Simulation summary

Calculations on Co2PtNiSi4 [Pm] (-2% biaxial strain in the (001) plane) with GGA-PBEsol yield a density of states within about 0.2 eV of the Fermi energy of 0.253 states/eV per atom, an elastic strain energy of 11.89 meV/atom and an average in-plane normal stress (+ tensile, − compressive) of -7.737 GPa. In the lab, unstrained BeO (P63mc) shows a volume of 6.90 Å³/atom (diffraction). With GGA-PBE, we obtain for BeO [F-43m] (+1.6% biaxial strain in the (111) plane) a cell volume per atom of 7.2 Å³/atom. Calculations on GaVCGe [#160] with SevenNet-l3i5 (machine-learned potential) (remark: doubtful: it relaxed to a cell whose proportions differ from the given one's by over 8%) yield a formation energy from the elements of 0.42 eV/atom. With HSE, we obtain for a two-dimensional (2D) nanosheet of GeSnSe₄ (remark: doubtful: the step to a band edge, which was taken from another method's bands, may not hold here) an electron affinity of 5.25 eV. Calculations on TaNbC₂ [#174] ((101̄0) in-plane biaxial strain of -1%) with GGA-PBEsol yield a cell volume per atom of 11.9 Å³/atom. With GGA-PBE, we obtain for Ti₄HfCN₄ [#160] (ε_[112̄0] = -2%, uniaxial) a cell volume per atom of 10.1 Å³/atom. Calculations on GeSiO₄ [#216] (at the lattice parameters of SnSiO₄) with r²SCAN yield a me* of 0.39 mₑ. With MACE-MPA-0 (machine-learned potential), we obtain for AgLiO [#194] a formation energy from the elements of -0.85 eV/atom. With GFN1-xTB (tight binding), we obtain for SnGe₃C₄ [#156] a computed smallest valence-to-conduction band gap at the same k-point of 2.798 eV. Experimentally, InN (P63mc) has a volume of 15.39 Å³/atom (diffraction). With GGA-PBE, we obtain for B1 InN a cell volume per atom of 13.0 Å³/atom. With PET-MAD-S 1.6 (machine-learned potential), we obtain for Ge4S5TeSe2 [Cm] a G_VRH of 23.84 GPa and a polycrystalline Young's modulus (Hill) of 61.99 GPa. With HSE06@PBE, we obtain for Cs2Pt3S2Se2 [Fmm2] (+3% uniaxial strain along [100], other dimensions held) a computed bandgap energy of 2.43 eV. Calculations on RuNiGe₂ [#4] ((010) in-plane biaxial strain of +3%) with GGA-PBE yield a cell volume per atom of 14.3 Å³/atom. With GGA-PBEsol, we obtain for Ca2TiMnO6 [P4/mmm] a formation energy from the elements of -2.80 eV/atom. With WC, we obtain for Zn₃S₂Se [#156] (P3m1 chemical order, 17% hetero-pairs) a ΔE relative to the P3m1 ordered structure (33% unlike pairs) of 0.060 meV/atom. With GGA-PBEsol, we obtain for CdAlInTe₄ [#82] (under 3 GPa) a computed smallest valence-to-conduction band gap at the same k-point of 0.979 eV. With HSE, we obtain for a sheet of GaTe (+1% uniaxial strain in its plane, at right angles to a shortest lattice vector) a computed bandgap energy of 2.21 eV. With DFT-LDA, we obtain for HfNb₃ [#187] a formation energy from the elements of 0.30 eV/atom. Calculations on ScAu₂FeO₄ [#12] ((001) in-plane biaxial strain of -1%) with r²SCAN yield a cell volume per atom of 13.0 Å³/atom. With PET-OMat-S (machine-learned potential), we obtain for Mg2In3As3 [P4mm] (remark: doubtful: it relaxed to a cell whose proportions differ from the given one's by over 8%) a cell volume per atom of 22.4 Å³/atom. As measured, InP (F-43m) has an electronic permittivity of 9.61 (zincblende, from oscillator fit, infrared reflectance) and a refractive index of 3.1. With GGA-PBEsol, we obtain for ZB InP (remark: doubtful) an average high-frequency dielectric constant of 12.98 and a long-wavelength index of refraction (isotropic average) of 3.602. Calculations on BiNbSe₄ [#187] with PBE+D3(BJ) yield a theoretical density of 7.117 g/cc, a nearest-neighbor distance averaged over all atoms of 2.755 Å, a unit-cell parameter a of 3.567 Å, a cell length c of 13.08 Å and a ⟨d⟩ from the Nb site to its 6 NNs of 2.628 Å. With r2SCAN+D3(BJ)-ATM, we obtain for HfTa₂Nb₂N₅ [#38] a computed bandgap energy of 0.00 eV. Calculations on MnAu₂ [#139] ((001) in-plane biaxial strain of +3%) with GGA-PBEsol yield a computed bandgap energy of 0.00 eV. With r²SCAN, we obtain for Ti6GaSb [P-6m2] (at 2.5 GPa) a unit-cell parameter a of 5.746 Å, a cell length c of 4.661 Å, a theoretical density of 5.965 g/cc, a nearest-neighbor distance averaged over all atoms of 2.853 Å, a shortest Sb–neighbor distance in the first coordination shell of 2.865 Å and a distance from Sb to its farthest first-shell neighbor of 2.873 Å. With rev-vdW-DF2, we obtain for Ge₂SSe [#11] ((001) in-plane biaxial strain of +1.2%) a me* of 0.27 mₑ. With GGA-PBE, we obtain for ScBN2 [Cm] a me* of 1.04 mₑ. With GGA-PBEsol, we obtain for InAlP₂ [#115] (ε_[001] = +2%, uniaxial) a cell volume per atom of 22.9 Å³/atom. With GGA-PBE, we obtain for KNaPt₄Se₃S₃ [#8] ((001) in-plane biaxial strain of -0.8%) a distance from Na to its farthest first-shell neighbor of 3.143 Å and an out-of-plane strain normal to (001) of 0.834 %. With GGA-PBEsol, we obtain for TiTaRu2 [P4/mmm] (-1% biaxial strain in the (110) plane) a cell volume per atom of 14.7 Å³/atom. Measurements on unstrained BN (hexagonal, P63/mmc) find a band gap of 5.8 eV (direct). With GW (G0W0@PBE), we obtain for hexagonal BN ((0001) in-plane biaxial strain of +0.5%) a computed bandgap energy of 4.84 eV. With GGA-PBEsol, we obtain for TlBiSeTe [#160] ((0001) in-plane biaxial strain of -1%) an elastic strain energy of 1.198 meV/atom and an average in-plane normal stress (+ tensile, − compressive) of -0.608 GPa.